Calculated properties

formula  symmetry  experiment  method  remark  result
Mn2WO7  P21/c  -  r2SCAN+U+rVV10  -  cell volume per atom 10.2 A^3/atom
YCo3Al2  P6/mmm  -  DFT-PBEsol  -  compression modulus 142 GPa
Mn2CrSbS6  I212121  -  r2SCAN+rVV10  -  density 3.93 g/cm^3; decomposition energy (negative if stable) 95 meV/atom; energy of cohesion 3.92 eV atom⁻¹; Fermi-level density of states 0.08 per eV per atom
TiNb3S6  P6322  -  DFT-r2SCAN  the magnetic order is undecided  max. atomic moment 0.78 μB; saturation magnetization 0.06 T; spin polarization ratio at the Fermi energy (absolute value) 74 %; energy change from FM to the most stable non-FM ordering 2 meV per magnetic atom
CoNi3Si8  Pm-3m  -  DFT-r2SCAN  -  density 4.98 g/cm^3; decomposition energy (negative if stable) -18 meV/atom; energy of cohesion 5.07 eV atom⁻¹; Fermi-level density of states 0.14 per eV per atom
NbMn2  P63/mmc  -  DFT-r2SCAN  -  density 7.65 g/cm^3; decomposition energy (negative if stable) -38 meV/atom; energy of cohesion 4.35 eV atom⁻¹; Fermi-level density of states 0.78 per eV per atom
Ta2Fe3Co  R-3m  -  DFT-r2SCAN  -  cell volume per atom 13.1 A^3/atom
NiSc2O5  C2/c  -  r2SCAN+U  -  cell volume per atom 10.1 A^3/atom
Cr16O23  C2  -  r2SCAN+U  -  heat of formation -2.29 eV atom⁻¹
MnRhB  Pnma  -  DFT-r2SCAN  -  heat of formation -0.42 eV atom⁻¹
CsCoO2  I-42d  CsCoO2 (Cmce): ordered moment = 2.628 μB (for Co, 300 K, neutron powder diffraction)  DFT-HSE06  -  max. atomic moment 2.83 μB; saturation magnetization 0.00 T; energy change from FM to the most stable non-FM ordering -265.3 meV per magnetic atom
CaSn2  R-3m  -  DFT-PBEsol  -  heat of formation -0.50 eV atom⁻¹
Sc6Mn3Ni7Ga2  C2/m  -  LDA, by the generalised Bloch theorem  -  E(lowest collinear) − E(spin spiral) via the generalized Bloch theorem 0.0 meV per magnetic atom
YVCo3  Pmmn  -  DFT-r2SCAN  -  density 6.85 g/cm^3; decomposition energy (negative if stable) 52 meV/atom; energy of cohesion 4.69 eV atom⁻¹; Fermi-level density of states 0.54 per eV per atom
Sr2Ca2NiMnNb2O12  Cc  -  DFT-r2SCAN  -  heat of formation -2.85 eV atom⁻¹
Cu3MnO4  P-43m  -  r2SCAN+U  -  energy gain of the lowest magnetic state found (collinear or noncollinear) over the trial's own order 0.0 meV per magnetic atom; frozen-geometry noncollinear (NCL) energy gain 0.0 meV per magnetic atom; energy gain of noncollinear order over the lowest collinear state 0.0 meV per magnetic atom; noncoplanar energy gain ΔE vs. the lowest collinear or coplanar spin arrangement 0.0 meV per magnetic atom; EFM − E_min (minimum over collinear and non-collinear orders) 0.0 meV per magnetic atom; magnetisation with non-collinear order allowed 0.25 T